Static dielectric constant, by material and method

Ba2La2ZnW2O12 (R-3). Calculations give 26.6 with r2SCAN. Experiment gives 21.6 (polycrystal, 98% dense, Hakki-Coleman microwave resonator).

TiTe3O8 (Ia-3). Calculations give 64.6 with r2SCAN. Experiment gives 36 (ceramic, microwave, about 4 GHz, 12% porosity) and 50 (ceramic, at 5 GHz, over 95% dense).

1T-TiS2 (P-3m1). Calculations give 107 with r2SCAN and r2SCAN+rVV10. Experiment gives 80.1 (in the basal plane, lattice plus electronic part, without free carriers, infrared reflectivity).

rutile-type CoF2. Calculations give 5.8 with r2SCAN+U and HSE06. Experiment gives 5.79 (rutile, single crystal, in the basal plane, 300 K, infrared reflectivity) and 4.91 (rutile, single crystal, along c, 300 K, infrared reflectivity).

matlockite-type SrClF (P4/nmm). Calculations give 7.811 with r2SCAN+D3(BJ), 8.1 with r2SCAN, 9.959 with PBE and 8.621 with PBEsol. Measurements give 7 (along c) and 8.2 (in the basal plane).

PrGaO3 (Pnma). Calculations give 20.6 with r2SCANh and 21.2 with r2SCAN. Measurements give 24 (orthorhombic, 298 K).

Bi2ZnB2O7 (Pba2). Calculations give 19.1 with LDA, 19.5 with r2SCANh, 20.8 with HSE06, 22.4 with PBE, 20.4 with PBEsol, 19.8 with r2SCAN, 20.7 with PBE0 and 20.6 with PBE+D3. Experiment gives 36.8 (orthorhombic, single crystal, 298 K, component eps11, constant stress), 18.3 (orthorhombic, single crystal, 298 K, component eps33, constant stress) and 18.5 (orthorhombic, single crystal, 298 K, component eps22, constant stress).

perovskite LaInO3. Calculations give 23.6 with r2SCANh, 24.6 with r2SCAN and 26.31 with PBEsol. In the lab it is 23.7 (orthorhombic perovskite, single crystal) and 39 (perovskite).